Computed values

La3BeInS7 [P63, no. 173] by r2SCAN → volume per atom 23.3 A^3/atom
Ba4Cu40P16O [P1, no. 1], without spin polarization by r2SCAN → volume per atom 14.2 A^3/atom
Cu2CrS4 [P-42m, no. 111] by r²SCAN+rVV10 → volume per atom 19.9 A^3/atom
Fe3Pt13 [Amm2] by r2SCAN → volume per atom 14.9 A^3/atom
Cu2SnTeSe2 [Imm2] by r2SCAN → volume per atom 25.0 A^3/atom
Ba4Zr3TiO12 [I4mm] by r²SCANh → volume per atom 14.2 A^3/atom
PbBiO(AsO4) [P-1, no. 2] by r2SCAN → volume per atom 16.2 A^3/atom
γ-MoNi3 by r2SCAN → volume per atom 11.5 A^3/atom [expt.: volume 11.90 Å³/atom (diffraction)]
CuNi3O6 [Cmmm, no. 65] by r2SCAN → volume per atom 9.1 A^3/atom
La2TiN3 [C2/c, no. 15] by r2SCAN → volume per atom 16.1 A^3/atom
Ag4Ga3Al(SO4)8 [C2/m, no. 12] by r²SCANh → volume per atom 12.2 A^3/atom
cristobalite-type boron arsenate by r2SCAN → volume per atom 11.4 A^3/atom [expt.: volume 11.26 Å³/atom (diffraction)]